When monoclinic PtPd2NiGe4 (Pm) is calculated with PBE, the unit-cell edge length a is 5.720 angstrom, the unit-cell edge length b is 3.633 angstrom, the unit-cell edge length c is 6.161 angstrom, the D_calc is 9.821 g cm⁻³, the mean NN distance is 2.472 angstrom and the lattice parameter β (conventional cell) is 90.18 degrees.
We ran PBEsol on Mn2TeSe (R-3m) (+1.5% shear strain between [11-20] and [0001]) and found that its net magnetic moment μ is 0.00 μB/atom.
We ran SevenNet-l3i5 (machine-learned potential) on KLaTa2O6 (P4/mmm) and found that its Voigt–Reuss–Hill shear modulus is 66.65 GPa, its Young's modulus (Voigt–Reuss–Hill average) is 178.3 GPa, its elastic constant C11 is 339.3 GPa, its elastic constant C12 is 97.25 GPa, its elastic constant C13 is 97.58 GPa and its elastic constant C33 is 386.8 GPa.
We ran HSE06@PBE on monoclinic GaAlInB5N8 (Pm) and found that its computed band gap is 3.98 eV.
We ran PBE on tetragonal NiGa2Te4 (P-42m) and found that its formation energy per atom is -0.20 eV per atom.
When monoclinic Al4PN3 (Cm) is calculated with optB88-vdW, the compression modulus is 141 GPa.
When SnHg2Zn2S5 (Imm2) is calculated with PBE, the conduction-band effective mass is 0.41 m₀.
When FeS2 (Pnnm) (on the lattice of FeSe2) is calculated with PBE, the Debye temperature (elastic) is 508.2 K. Measurements on unstrained FeS2 (Pa-3) find a Debye temperature of 637 K (calorimetric, near 0 K, from T^3 law).
When WAl3N4 (P-6m2) is calculated with PBE, the D_calc is 7.277 g cm⁻³, the mean NN distance is 2.064 angstrom, the unit-cell edge length a is 2.847 angstrom, the unit-cell edge length c is 10.43 angstrom and the average Al-site bond length (6 nearest neighbors) is 2.052 angstrom.
We ran GW (G0W0 from PBE) on trigonal Sc2InN3 (P-3m1) (+1% uniaxial deformation along [0001]) and found that its computed band gap is 1.97 eV.
We ran MACE-MPA-0 (machine-learned potential) on cubic InF3 (Pm-3m) ((001) biaxial strain, ε = -3.6%) and found that its V/N is 17.5 A^3/atom. Experimentally, unstrained InF3 (R-3c) has a volume of 15.19 Å³/atom (diffraction).
When trigonal PbSi4C4Sn (P3m1) is calculated with PET-MAD-S 1.6 (machine-learned potential), the Voigt–Reuss–Hill shear modulus is 32.78 GPa, the Young's modulus (Voigt–Reuss–Hill average) is 86.86 GPa, the elastic constant C11 is 272.3 GPa, the elastic constant C12 is 78.60 GPa, the elastic constant C13 is 14.83 GPa and the elastic constant C33 is 98.70 GPa.
When monoclinic ordered Sc0.25Ga0.75N (Pm) is calculated with r2SCAN, the V/N is 12.2 A^3/atom.
We ran LDA on orthorhombic Mo3ReS8 (Imm2) (-1.2% uniaxial deformation along [100]) and found that its V/N is 16.6 A^3/atom.
When hexagonal PtAu (P-6m2) is calculated with revPBE, the V/N is 17.1 A^3/atom.
We ran PBEsol on a sheet of CdP2SnS6 (remark: doubtful) and found that its electron affinity (EA) is 3.84 eV.